Within PBE+D3(BJ), MoTiS4 (P-6m2) (fixed ZrMoS4 cell) is found to have a mean distance to the nearest neighbour of 2.444 Å and a mean distance from the Ti site to its 6 nearest neighbours of 2.442 Å.
An ultrathin sheet of plumbous iodide (PbI2) was studied in r2SCAN (remark: without LO-TO splitting), where its highest zone-center phonon equals 121 cm⁻¹.
Ni2Co4Ir (Cm) was studied in LDA, where its density of states within about 0.2 eV of the Fermi level equals 1.372 states/eV per atom, its spin polarisation near the Fermi level equals -26.05 % and its largest spin moment on one atom equals 1.552 μB.
Mn2Ta Laves phase was studied in LDA (remark: doubtful), where its formation energy equals -0.27 eV per atom. Experiment gives it a formation enthalpy of -43.51 kJ/mol (C14 Laves, MgZn2-type, high-temperature direct synthesis calorimetry).
Within PBEsol, Ir9NbTaTi (P4mm) (remark: doubtful: it includes the strain energy of another functional's geometry) is found to have a formation energy of -0.67 eV per atom.
Within PBEsol, TiRuTe (F-43m) (+1.5% biaxial strain in the (111) plane) is found to have a volume of 19.0 Å³ per atom.
Sb2Sc5N7 (I-4m2) was studied in PW91, where its density of states within about 0.4 eV of the Fermi level equals 0.207 states/eV per atom.
Within PBE, NiCdO2 (R-3m) (-1.2% (0001) biaxial strain) is found to have a strain normal to the (0001) plane of 1.334 %.
Within LDA, hexagonal close-packed osmium is found to have a lowest optical phonon at the zone centre (negative if imaginary) of 168.8 cm⁻¹.
Al2Ni7Si2 (P-6m2) was studied in PET-OMat-S (machine-learned potential), where its elastic constant C44 equals 51.89 GPa.
Within r2SCAN+rVV10, Ge2SbInTe5 (P3m1) (+2.4% (0001) biaxial strain) is found to have a calculated band gap of 0.00 eV.
Within PBEsol, Pt3Nb4P8 (P-4m2) (fixed Nb4Ni3P8 cell) is found to have a density of states within about 0.4 eV of the Fermi level of 0.420 states/eV per atom.
Within PBEsol, FeCoB (Cm) is found to have a density of states within about 0.4 eV of the Fermi level of 0.881 states/eV per atom, a spin polarisation near the Fermi level of -30.24 % and a largest spin moment on one atom of 1.941 μB.
Within PBE, Ge2SnTiO6 (R3m) is found to have a lowest optical phonon at the zone centre (negative if imaginary) of 65.06 cm⁻¹, a mean electronic relative permittivity of 5.793 and a long-wavelength refractive index (mean over directions) of 2.407.
Within PBE, zinc telluride (ZnTe) (F-43m) (-2% (110) biaxial strain) (remark: doubtful) is found to have a mean electronic relative permittivity of 9.022. In the lab, unstrained ZnTe (zincblende, F-43m) shows an electronic permittivity of 7.3.
Within PBEsol, NbGaPb2O6 (Amm2) is found to have a lowest optical phonon at the zone centre (negative if imaginary) of 41.27 cm⁻¹.
K2NiAs2 (Cmcm) (+2.4% biaxial strain in the (100) plane, other dimensions held) was studied in PET-OMat-S+D3(BJ) (machine-learned potential), where its energy relative to the unstrained cell equals 6.827 meV/atom and its mean in-plane stress, positive in tension equals 1.206 GPa.
Ba2FeNbO6 (P4/mmm) was studied in PBEsol (remark: not the ground state), where its density of states within about 0.2 eV of the Fermi level equals 0.255 states/eV per atom, its spin polarisation near the Fermi level equals -43.49 % and its largest spin moment on one atom equals 3.302 μB.
SiGe5N8 (Pm) was studied in PET-OMAD-S (machine-learned potential), where its volume equals 12.0 Å³ per atom.
Ta3HfSi3Ge (Pm) was studied in MACE-MPA-0 (machine-learned potential), where its bulk modulus equals 178 GPa.
Within PBE, ordered Si0.5Ge0.5 (Pmm2) (+2.4% (001) biaxial strain, out-of-plane dimension fixed) (remark: without LO-TO splitting) is found to have a highest zone-center phonon of 432 cm⁻¹. Experimentally, Si0.5Ge0.5 (diamond-type random alloy, Fd-3m) has a highest zone-centre phonon of 490 cm⁻¹ (film, 300 K, Raman scattering).
HfSiC2 (P3m1) was studied in PBE, where its formation energy equals -0.12 eV per atom.
Within GW (G₀W₀@PBE), zinc-blende aluminium antimonide (remark: doubtful: the k-points may have missed a band edge, or a crossing of bands) is found to have a calculated band gap of 1.71 eV. In experiments on AlSb (F-43m), the band gap is 1.6 eV (zincblende, 0 K).
ordered Hf0.75Zr0.25C (Pm-3m) was studied in MACE-MPA-0 (machine-learned potential), where its volume equals 12.7 Å³ per atom.
Within optB88-vdW, α-SnO (P4/nmm) (+0.5% biaxial strain in the (001) plane) (remark: doubtful: the pseudopotential, basis or grid may have caused an error; without LO-TO splitting) is found to have a highest zone-center phonon of 546 cm⁻¹.
Within PET-MAD-S 1.6 (machine-learned potential), HfTiIr2Si4 (Pm) is found to have a bulk modulus of 127 GPa.
Within PBEsol, FeY2O4 (I4/mmm) (at 4 GPa) is found to have a volume of 11.8 Å³ per atom.
Within LDA, ordered Ga0.5Al0.5 (R-3m) (remark: doubtful: it includes the strain energy of another functional's geometry) is found to have an energy relative to the Cm structure of -1.07 meV/atom.
ordered Zr2AlSb0.5P0.5 (Pm) (+3% (001) biaxial strain) was studied in PBEsol, where its longest distance from P to its first shell of neighbours equals 3.007 Å and its strain normal to the (001) plane equals -2.944 %.
Sn2CuAg5 (Pmm2) (+0.5% [010] uniaxial strain) was studied in r2SCAN, where its density of states within about 0.2 eV of the Fermi level equals 0.259 states/eV per atom, its energy relative to the unstrained cell equals 0.084 meV/atom and its uniaxial stress, positive in tension equals 0.369 GPa.
Sc3InN4 (R-3m) was studied in WC, where its hole mass (harmonic mean over directions) equals 0.396 m_e.
SnWNi2 (Fm-3m) was studied in SevenNet-l3i5 (machine-learned potential), where its shear modulus (Hill average) equals 40.15 GPa, its Young's modulus (Hill average) equals 113.1 GPa, its elastic constant C11 equals 229.3 GPa, its elastic constant C12 equals 193.1 GPa, its elastic constant C44 equals 67.83 GPa and its Poisson's ratio (Hill average) equals 0.408.